Simulation summary

* LiMn2GaN (P4/mmm, no. 123): r²SCAN enthalpy of formation -0.5 eV per atom
* ThFe4Al8 (I4/mmm, no. 139): r²SCAN ρ 5.70 g cm⁻³, formation energy ΔE_cp relative to the most competing phases -37 meV/atom, crystal binding energy relative to isolated atoms 4.46 eV per atom, total density of states (TDOS) at E_F 0.49 per eV per atom
* Ni3(BO3)2 (Pnnm): r²SCAN maximum local moment m_max 1.66 μ_B, magnetization 0.00 T, FM stabilisation energy against the most favourable competing order -9 meV per magnetic atom
* Cs2Be2O3 (R-3m, no. 166): r²SCAN+rVV10 computed bandgap 2.6 eV
* cesium hexafluorovanadate(V) (CsVF6) (P6_3mc, no. 186): r²SCAN+rVV10 ρ 3.17 g cm⁻³, crystal binding energy relative to isolated atoms 4.49 eV per atom
* HfFe4Si2 (Pnnm): r²SCAN magnetization M 0.0 μ_B/atom
* MoBeB (P-6m2): r²SCAN bulk modulus B 263 GPa
* ytterbium digermanide (YbGe2) (P6/mmm, no. 191): r²SCAN atomic volume 22 Å3/atom
* Zr5In3Al (P6_3/mcm, no. 193): r²SCAN enthalpy of formation -0.4 eV per atom
* CaAl2O4 (Fd-3m): r²SCAN atomic volume 11 Å3/atom; vs measured: CaAl2O4 (P21/c): volume = 12.73 Å³/atom (diffraction)
* VMoC2 (P63/mmc): r²SCAN maximum local moment m_max 0.63 μ_B, magnetization 0.00 T, abs(P(E_F)) 0.0 %, FM stabilisation energy against the most favourable competing order -13 meV per magnetic atom
* La2SeS2 (Pnma, no. 62): HSE06 computed minimum direct energy gap 1.41 eV, ρ 5.38 g cm⁻³, formation energy ΔE_cp relative to the most competing phases -5 meV/atom
* Fr2CdSnTe4 (I-42m, no. 121): r²SCAN+rVV10 computed bandgap 1.1 eV
* samarium manganite (SmMnO3) (R-3, no. 148): r²SCAN+U (remark: 4f moments left out) maximum local moment m_max 3.76 μ_B, magnetization 0.81 T, FM stabilisation energy against the most favourable competing order 99 meV per magnetic atom
* Rb2LaUSe4 (P2/m, no. 10): PBE maximum local moment m_max 2.55 μ_B, magnetization 0.13 T, abs(P(E_F)) 100 %, FM stabilisation energy against the most favourable competing order 1 meV per magnetic atom
* nickel diphosphide (NiP2) (P2_1/c, no. 14): PBE magnetization M 0.0 μ_B/atom
* PbYMn2O6 (Pmc2_1, no. 26): r²SCAN atomic volume 11 Å3/atom
* RhIr3PbB4 (P-1, no. 2): PBE magnetization M 0.0 μ_B/atom
* NiThTe (Pnma, no. 62): r²SCAN+rVV10 magnetization M 0.0 μ_B/atom
* Cs2MnP2 (Ibam, no. 72): PBE atomic volume 33 Å3/atom
* K2MgNbF6 (Fm-3m, no. 225): r²SCAN atomic volume 14 Å3/atom
* NaBa2OsO6 (Fm-3m): HSE06 computed bandgap 1.1 eV
* ordered LuTa0.4Nb0.6O4 (C2/c, no. 15): r²SCANh computed bandgap 5.0 eV
* SiO2 (I212121): r²SCAN0 magnetization M 0.0 μ_B/atom